Task: estimate the DFT-PBEsol result for CoRuAl2 in P4/mmm.
Answer: density ρ 7.224 g/cc, nearest-neighbor distance averaged over all atoms 2.505 Å, lattice constant a 2.914 Å, unit-cell edge length c 5.792 Å and mean distance between the ruthenium site and the 12 closest atoms 2.666 Å

Q: What does DFT-PBEsol give for hexagonal Gd2O3 in P-3m1?
A: The density ρ is 8.691 g/cc, the nearest-neighbor distance averaged over all atoms is 2.297 Å, the lattice constant a is 3.702 Å, the unit-cell edge length c is 5.834 Å and the Gd-site bond distance averaged over the first neighbor shell is 2.316 Å.
In experiments on Gd2O3 (cubic D5_3, Ia-3), the density is 7.407 g/cm³.

Q: What does DFT (LDA) give for ZrMoN2 in P-3m1?
A: The density ρ is 8.466 g/cc, the nearest-neighbor distance averaged over all atoms is 2.186 Å, the lattice constant a is 2.910 Å, the unit-cell edge length c is 5.757 Å and the mean distance between the zirconium site and the 6 closest atoms is 2.267 Å.

Q: What does DFT-PBEsol give for cubic perovskite SrVO₃ ((110)-plane biaxial strain: -2.4%)?
A: The density ρ is 5.761 g/cc, the nearest-neighbor distance averaged over all atoms is 2.032 Å, the shortest bond length from O to its first coordination sphere is 1.862 Å, the longest O bond length in the first coordination shell is 1.901 Å and the ε⊥ (normal to the (110) plane) is 1.669 %.

Task: estimate the DFT-PBE result for cubic K2SnBr6 in Fm-3m (-1% biaxial strain in the (110) plane).
Answer: density ρ 3.555 g/cc, nearest-neighbor distance averaged over all atoms 2.900 Å, shortest bond length from Sn to its first coordination sphere 2.640 Å, longest Sn bond length in the first coordination shell 2.645 Å and ε⊥ (normal to the (110) plane) 0.833 %
Measurements on unstrained K2SnBr6 (phase not stated) find a density of 3.783 g/cm³.

Task: estimate the DFT-r2SCAN result for cubic V₆SiAs in Pm3̄ (uniaxial [001] strain of -0.5%).
Answer: density ρ 6.558 g/cc, nearest-neighbor distance averaged over all atoms 2.382 Å, shortest bond length from Si to its first coordination sphere 2.608 Å, longest Si bond length in the first coordination shell 2.619 Å and average transverse strain 0.140 %

Q: What does DFT (LDA) give for Zn3CS in Pmmm?
A: The density ρ is 5.559 g/cc, the nearest-neighbor distance averaged over all atoms is 2.091 Å, the lattice constant a is 3.434 Å, the b-axis lattice constant is 3.746 Å, the unit-cell edge length c is 5.578 Å and the mean distance between the sulfur site and the 4 closest atoms is 2.385 Å.

Q: What does DFT-PBEsol give for hexagonal ThAu₂ in P6/mmm?
A: The density ρ is 15.80 g/cc, the nearest-neighbor distance averaged over all atoms is 2.899 Å, the lattice constant a is 4.745 Å, the unit-cell edge length c is 3.373 Å and the mean distance between the gold site and the 3 closest atoms is 2.739 Å.
Measurements on it find a = 4.747, c = 3.421 Å (diffraction).

Task: estimate the DFT-PBE result for rhombohedral YGaAl₂O₆ in R32 (R3-ordered, unlike-pair fraction 25%).
Answer: density ρ 4.825 g/cc, nearest-neighbor distance averaged over all atoms 1.957 Å, lattice constant a 5.167 Å and unit-cell edge length c 27.56 Å

Task: estimate the DFT-r2SCAN result for tetragonal tantalum(IV) iodide in P4/mcc.
Answer: density ρ 5.004 g/cc, nearest-neighbor distance averaged over all atoms 2.943 Å, lattice constant a 8.365 Å, unit-cell edge length c 6.531 Å and mean distance between the iodine site and the 5 closest atoms 3.313 Å

Q: What does DFT-PBEsol give for Mn5Se8 in C2/m?
A: The density ρ is 6.527 g/cc, the nearest-neighbor distance averaged over all atoms is 2.410 Å, the lattice constant a is 10.78 Å, the b-axis lattice constant is 7.082 Å, the unit-cell edge length c is 6.045 Å and the lattice parameter β (conventional cell) is 91.00 deg.

Task: estimate the DFT-PBEsol result for trigonal Fe₃Co₂Mn in P3̄m1.
Answer: density ρ 8.525 g/cc, nearest-neighbor distance averaged over all atoms 2.426 Å, lattice constant a 3.969 Å, unit-cell edge length c 4.860 Å and mean distance between the manganese site and the 14 closest atoms 2.591 Å

Q: What does DFT-PBEsol give for ZnTe in P6422?
A: The density ρ is 6.371 g/cc, the nearest-neighbor distance averaged over all atoms is 2.664 Å, the lattice constant a is 4.267 Å, the unit-cell edge length c is 9.570 Å and the mean distance between the zinc site and the 4 closest atoms is 2.664 Å.
As measured, ZnTe (F-43m) has a density of 5.636 g/cm³ (300 K).

Q: What does DFT-r2SCAN give for tetragonal cadmium(II) telluride in I4/mmm?
A: The density ρ is 7.074 g/cc, the nearest-neighbor distance averaged over all atoms is 3.040 Å, the lattice constant a is 4.299 Å, the unit-cell edge length c is 6.097 Å and the shortest distance between cadmium and a neighbouring atom is 3.040 Å.
In experiments on CdTe (phase not stated), the density is 5.87 g/cm³ (4 K).

Task: estimate the DFT-r2SCAN result for Ag3Pt in Pm-3m (+2.25% biaxial strain in the (001) plane).
Answer: density ρ 12.79 g/cc, nearest-neighbor distance averaged over all atoms 2.852 Å, shortest bond length from Ag to its first coordination sphere 2.852 Å, longest Ag bond length in the first coordination shell 2.932 Å and ε⊥ (normal to the (001) plane) -3.378 %

Task: estimate the DFT-PBEsol result for cubic CaRuO3 in Pm-3m.
Answer: density ρ 5.453 g/cc, nearest-neighbor distance averaged over all atoms 2.091 Å, lattice constant a 3.862 Å and mean distance between the calcium site and the 12 closest atoms 2.731 Å

Task: estimate the DFT-r2SCAN result for tetragonal WSeO₆ in P4mm.
Answer: density ρ 5.653 g/cc, nearest-neighbor distance averaged over all atoms 1.710 Å, lattice constant a 5.037 Å, unit-cell edge length c 4.154 Å and mean distance between the selenium site and the 3 closest atoms 1.701 Å

Task: estimate the DFT-PBE result for trigonal Au₂BaSnO₄ in P3̄m1.
Answer: density ρ 7.467 g/cc, nearest-neighbor distance averaged over all atoms 2.098 Å, lattice constant a 3.837 Å, unit-cell edge length c 12.45 Å and mean distance between the barium site and the 6 closest atoms 2.623 Å

Q: What does DFT-PBEsol give for tetragonal Hf₂ZrTiSe₈ in I4̄?
A: The density ρ is 6.823 g/cc, the nearest-neighbor distance averaged over all atoms is 2.547 Å, the lattice constant a is 6.429 Å, the unit-cell edge length c is 13.28 Å and the Se-site bond distance averaged over the first neighbor shell is 2.612 Å.

Q: What does DFT-PBE give for monoclinic In₃SbSeTe₅ in Cm?
A: The density ρ is 6.023 g/cc, the nearest-neighbor distance averaged over all atoms is 2.898 Å, the lattice constant a is 20.91 Å, the b-axis lattice constant is 4.268 Å, the unit-cell edge length c is 7.356 Å and the lattice parameter β (conventional cell) is 96.29 deg.

Task: estimate the DFT-PBE result for cubic titanium(II) hydride.
Answer: density ρ 3.836 g/cc, nearest-neighbor distance averaged over all atoms 1.914 Å, lattice constant a 4.420 Å and mean distance between the titanium site and the 8 closest atoms 1.914 Å
As measured, it has a density of 3.752 g/cm³ (fcc) and a = 4.44 Å (fcc).

Q: What does DFT-r2SCAN give for orthorhombic rhenium diboride in Pmmn?
A: The density ρ is 12.54 g/cc, the nearest-neighbor distance averaged over all atoms is 1.941 Å, the lattice constant a is 2.899 Å, the b-axis lattice constant is 4.617 Å, the unit-cell edge length c is 4.114 Å and the mean distance between the rhenium site and the 8 closest atoms is 2.252 Å.
In experiments on ReB2 (P63/mmc), the density is 12.669 g/cm³ (X-ray).

Task: estimate the DFT-PBE result for ScCrO3 in R3c (spins alternating (10-10) planes).
Answer: density ρ 4.478 g/cc and nearest-neighbor distance averaged over all atoms 2.003 Å

Q: What does DFT-PBE give for orthorhombic NaBSe₂ in Amm2?
A: The density ρ is 3.061 g/cc, the nearest-neighbor distance averaged over all atoms is 2.196 Å, the lattice constant a is 3.420 Å, the b-axis lattice constant is 4.656 Å, the unit-cell edge length c is 13.06 Å and the Se-site bond distance averaged over the first neighbor shell is 2.006 Å.